First-principles data

When intermetallic TiCu3Zn in Cmcm, orthorhombic is calculated with DFT (r2SCAN), the bulk modulus K is 148 GPa.

When Zn5Se4S in R3m is calculated with hybrid DFT (HSE06), the total magnetic moment per atom is 0.00 μ_B/atom.

We ran PBEsol, with HSE06's band energies on Be2Si2Sb3P in C2, monoclinic and found that its electron transport relaxation time τ_e is 170 fs, its μ_e (best axis, full e–ph matrix elements) is 1000 cm² V⁻¹ s⁻¹, its magnitude of the Seebeck coefficient at an electron concentration of 10¹⁸ cm⁻³ in that model is 330 μV K⁻¹, its DOS effective mass m*_d of electrons with HSE06 band energies is 0.44 m₀, its ρ_acoustic/ρ_total for holes, to the nearest 5% is 10 % and its momentum scattering time of holes is 260 fs.

We ran r2SCAN+rVV10 on VSiO3 in C2/c and found that its total magnetic moment per atom is 0.00 μ_B/atom.

When a (110)-oriented surface of lithium indium sulfide LiIn5S8 in F-43m, cubic is calculated with DFT (r2SCAN), the surface energy per unit area is 0.49 J m⁻².

We ran DFT (r2SCAN) on the calcium tantalum molybdenum oxide Ca2TaMoO6 in P21/c, monoclinic and found that its maximum local magnetic moment is 1.57 Bohr magnetons, its net magnetization is 0.00 T and its energy gain of the FM state over the most stable alternative spin configuration is -41 meV per magnetic atom.

We ran hybrid DFT (HSE06) on BiSr4NTe in I4mm, tetragonal and found that its calculated bandgap is 1.34 eV.

We ran strained cells' levels (r2SCAN, without spin-orbit coupling) on the thallium mercury tin selenide Tl2HgSnSe4 in I-42m, tetragonal and found that its CBM deformation potential E_def is 1.1 eV.

We ran PBEsol, with the gap widened to HSE06's on aluminum monotelluride in P63/mmc, hexagonal and found that its ε_∞ (scissor-corrected to the HSE06 gap) is 7.2 and its static relative permittivity ε_r with the bandgap opened to match HSE06 is 8.7.

When the (100) surface of Hf4ON in P21/c is calculated with DFT (r2SCAN), the surface energy per unit area is 1.78 J m⁻².

When the barium tin oxide Ba7Sn3O2 in Cmmm, orthorhombic is calculated with DFT (r2SCAN), the maximum local magnetic moment is 0.29 Bohr magnetons, the net magnetization is 0.00 T, the unsigned degree of spin polarisation at E_F is 0.00 % and the energy gain of the FM state over the most stable alternative spin configuration is -19 meV per magnetic atom.

When a (112)-oriented intermetallic YPt2Zn4 surface in I4/mmm, tetragonal is calculated with DFT (r2SCAN), the E_vac − E_F is 3.81 eV.

When melilite-type MgSr2Ge2O7 is calculated with hybrid DFT (HSE06), the calculated bandgap is 5.49 eV.

When the yttrium copper telluride YCu3Te3 in R-3, rhombohedral is calculated with DFT (r2SCAN), the bulk modulus K is 52 GPa.

We ran Meep, on r2SCAN on Pd2Ge in Pnma and found that its polarization extinction ratio (PER) of the wire grid at 248 nm is 25.6 dB and its WGP transmittance at 248 nm is 44 %.

When HoAsO4 in I41/amd is calculated with DFT (r2SCAN), the largest principal value of the r2SCAN BTE lattice thermal conductivity tensor at 300 K is 12.95 W/(m·K) and the relative increase in r²SCAN κ_lat at T = 300 K on removing phonon-isotope scattering is 0.1 %.

We ran DFT (r2SCAN) on the zirconium lead telluride Zr5Pb3Te in P63/mcm, hexagonal and found that its r2SCAN plasma frequency is 2.10 eV, its r2SCAN resistivity of a square wire of width 8 nm at 300 K is 74.2 uOhm cm, its phonon-limited resistivity at 77 K from the Ziman formula (r2SCAN) is 12.66 uOhm cm, its Drude transport lifetime τ_tr at T = 300 K is 17.34 fs, its r2SCAN relative temperature coefficient of the electron-phonon resistivity, d(ln ρ)/dT, at 300 K is 0.348 % per K and its r2SCAN electrical resistivity anisotropy ratio (max/min) is 1.90.

When yttrium oxytelluride in C2/c, monoclinic (temperature: 300) is calculated with Boltzmann equation in the hybrid HSE06, the orientationally averaged κ_ph at T = 300 K from the BTE with HSE06 force constants is 5.14 W/(m·K), the κ_L along the lowest-κ_L direction (HSE06, 300 K) is 2.53 W/(m·K), the κ_L,max/κ_L,min at 300 K (HSE06, BTE) is 2.69, the phonon ⟨Γ/ω⟩ at 300 K (HSE06, BTE) is 1.79 % and the ratio of coherences' conductivity κ_C to total lattice thermal conductivity at 300 K (Boltzmann equation, HSE06) is 4.53 %.

Experiment gives VO2 (C2/m) a band gap of 0.6 eV (give or take 0.1, in a phase that strain holds, at an unstated temperature, by infrared spectroscopy and ellipsometry, on a twinned crystal). When B-phase vanadium dioxide is calculated with r2SCAN+DMFT at 600 K with no U on the anions, the DMFT optical conductivity integrated up to 0.5 eV, normalized to the band-structure value is 40 %, the DMFT luminous transmittance of a 10 nm thick metallic film is 80 %, the solar absorptivity of the planar metal surface from dynamical mean-field theory is 77 %, the α(633 nm) from DMFT is 14.0 per μm, the 633 nm optical reflectivity within DMFT is 15 % and the calculated paramagnetic bandgap E_g in the dynamical mean-field theory optics calculation is 0.0 eV.

We ran DFT (r2SCAN) on the magnesium mercury selenide Mg4HgSe5 in R3m, rhombohedral and found that its calculated direct band gap is 1.25 eV.

We ran ensemble Monte Carlo (on r2SCAN's valleys corrected by HSE06, with an input set by hand) on the strontium zinc oxide SrZn2O3 in Cmc21, orthorhombic (bands: hse06, direction: fastest, kelvin: 300, field: 100, length: 50, height: 1.37) (remark: with an input chosen by hand) and found that its electron peak velocity v_peak is 2.00 10⁷ cm/s, its E-field to attain 90% of max. electron velocity is 280 kV/cm, its electric field at peak electron drift velocity is 370 kV/cm, its electron velocity roll-off from the peak field E_p to 2E_p is 33 %, its electron v_d (100 kV/cm) is 0.98 10⁷ cm/s and its average electron energy at 100 kV/cm is 0.053 eV.

When a (111)-oriented Cd2Sb2AsI surface in C2/c, monoclinic is calculated with r2SCAN+rVV10 (remark: may be polar), the surface energy per unit area is 0.54 J m⁻².

We ran hybrid DFT (HSE06) on ZnBeGe2As4 in I-42m, tetragonal and found that its mean free path above which phonons carry half of the heat at 300 K (Boltzmann transport, HSE06) is 278.3 nm, its fraction of the scattering of heat-carrying phonons arising from four-phonon (4ph) processes in an HSE06 Boltzmann transport calculation at 300 K is 7.5 % and its Δκ_L/κ_L from natural to isotopically pure composition (HSE06, 300 K) is 5.3 %.

When praseodymium oxysulfide in P-3m1, trigonal is calculated with hybrid DFT (HSE06) (remark: 4f levels left out), the calculated direct band gap is 4.52 eV and the calculated SOC-corrected band gap is 3.86 eV.